DFT results

Task: estimate the WC result for the (110) surface of HfO2 [C2/m] (8.9 Å film).
Answer: ionization potential (IP) 7.12 eV

Q: What does PBEsol give for Zr<sub>Ti</sub> (next to 8 Ti, 2 W and 4 Zn) in Ti<sub>5</sub>WZn<sub>2</sub> [I4/mmm] (1 in 20)?
A: The mean density of states in a window of roughly ±0.4 eV centred on E<sub>F</sub> is 1.269 states/eV per atom.

Q: What does r2SCAN give for Pt<sub>Fe</sub> (next to 4 Al and 4 Fe) in D03-ordered triiron aluminide (4.17% Pt)?
A: The mean density of states in a window of roughly ±0.4 eV centred on E<sub>F</sub> is 0.688 states/eV per atom, the spin polarisation near the Fermi level is -50.11 %, the total spin moment per cell is 57.17 μB and the maximum site-projected spin moment is 2.770 μB.

Task: estimate the optB86b-vdW result for the HgBiAs (11-20) surface [R3m] (10.0 Å film).
Answer: ionization potential (IP) 4.34 eV

Q: What does PBEsol give for the HfMnIr<sub>2</sub> (110) surface [Fm-3m] (4.4 Å film)?
A: The work function Φ is 4.22 eV.

Q: What does LDA give for the (100) surface of MgZn4Se5 [I-4] (18.0 Å film) (remark: doubtful: it includes the strain energy of another functional's geometry)?
A: The surface formation energy is 0.89 J m⁻².

Task: estimate the r2SCAN+D3(BJ) result for As<sub>7</sub>P<sub>5</sub>Te<sub>12</sub> [Cm].
Answer: atomic volume 25.9 Å³ per atom

Task: estimate the LDA result for L12 FePd3 [Pm-3m].
Answer: magnetization M 1.06 μB/atom
Experiment gives it a saturation moment per atom of 1.09 μB (experimental moment per formula unit).

Q: What does PBEsol give for the BeCd<sub>2</sub>SeTe<sub>2</sub> (010) surface [Imm2] (4.3 Å film)?
A: The calculated smallest direct gap is 1.637 eV.

Q: What does HISS+SOC give for the InAl<sub>2</sub>AsSb<sub>2</sub> (100) surface [Imm2] (10.8 Å film)?
A: The calculated smallest direct gap is 1.726 eV.

Task: estimate the B1WC result for Cd<sub>Ge</sub> (5-fold site) in post-titanite CaGe<sub>2</sub>O<sub>5</sub> (1 in 8).
Answer: calculated widest gap in the density of states around E<sub>F</sub> 2.836 eV and calculated HOMO-LUMO gap 1.321 eV

Task: estimate the vdW-DF-cx result for Te substituting for Br in NaHClBr [Cm] (1 in 9).
Answer: total spin moment per cell 1 μB and maximum site-projected spin moment 0.700 μB

Task: estimate the HISS result for the Tl<sub>2</sub>SeI<sub>4</sub> (101) surface [I4/mmm] (17.6 Å film).
Answer: calculated smallest direct gap 2.530 eV

Task: estimate the PBEsol result for Ni3Cu [P4/mmm].
Answer: length of lattice vector a 2.465 angstrom and c lattice constant 6.977 angstrom

Q: What does r2SCAN give for Pd<sub>3</sub>CuZn [Cmcm]?
A: The length of lattice vector a is 4.097 angstrom, the unit-cell edge length b is 16.48 angstrom, the c lattice constant is 4.100 angstrom, the density ρ is 10.75 g/cm^3, the average nearest-neighbor distance is 2.581 angstrom and the minimum nearest-neighbour distance is 2.574 angstrom.

Task: estimate the MACE-MPA-0 (machine-learned potential) result for a neutral Au vacancy in HfAu2 [I4/mmm] (27-atom cell, Hf-rich).
Answer: formation energy E<sub>f</sub> 0.84 eV

Q: What does r2SCAN give for Ce<sub>La</sub> in infinite-layer LaNiO<sub>2</sub> (1 in 8) (remark: doubtful)?
A: The total spin moment per cell is 8.375 μB.

Task: estimate the r2SCAN result for Co<sub>2</sub>Ni [I4/mmm].
Answer: atomic volume 10.7 Å³ per atom

Q: What does r2SCAN give for the Ca<sub>3</sub>Mg<sub>2</sub>Ga<sub>4</sub> (010) surface [C2/m] (9.0 Å film)?
A: The mean density of states in a window of roughly ±0.2 eV centred on E<sub>F</sub> is 0.509 states/eV per atom.

Q: What does MACE-MPA-0 (machine-learned potential) give for neutral V<sub>Ni</sub> (site 1 of 2) in La<sub>4</sub>Ni<sub>3</sub>Sb<sub>8</sub> [Fmm2] (30-atom cell, from the pure elements)?
A: The formation energy E<sub>f</sub> is 0.35 eV.

Q: What does HSE06 give for the Zn<sub>3</sub>SeTe<sub>2</sub> (010) surface [Cc] (18.8 Å film)?
A: The surface formation energy is 0.31 J m⁻².

Q: What does PBEsol give for the ScPtNiGa (10-10) surface [P6<sub>3</sub>mc] (7.2 Å film)?
A: The mean density of states in a window of roughly ±0.2 eV centred on E<sub>F</sub> is 0.564 states/eV per atom.

Q: What does PBEsol give for the Pt<sub>4</sub>Pd<sub>5</sub>Zn (110) surface [Pmmm] (9.0 Å film)?
A: The work function Φ is 5.46 eV.

Q: What does LDA give for Au<sub>Ni</sub> in nickel disilicide [I4/mmm] (under -0.75% of biaxial strain in the (001) plane, 25% Au)?
A: The mean density of states in a window of roughly ±0.4 eV centred on E<sub>F</sub> is 0.354 states/eV per atom.